- Ba2PrSbO6 (Fm-3m), biaxially strained by +2.4% in the (110) plane: r²SCAN magnetic moment 0.20 μB/atom
- tetragonal perovskite PbVO3, +2.25% (001) biaxial strain, out-of-plane dimension fixed: GGA-PBEsol (remark: doubtful) electron effective mass 4.73 m_e
- HfSnO4 (Cmmm): DFT-LDA calculated band gap 2.10 eV
- chromium monoselenide (CrSe) (P6_3/mmc): BLYP volume 19.3 Å³/atom [experimental value: volume 17.69 Å³/atom (diffraction)]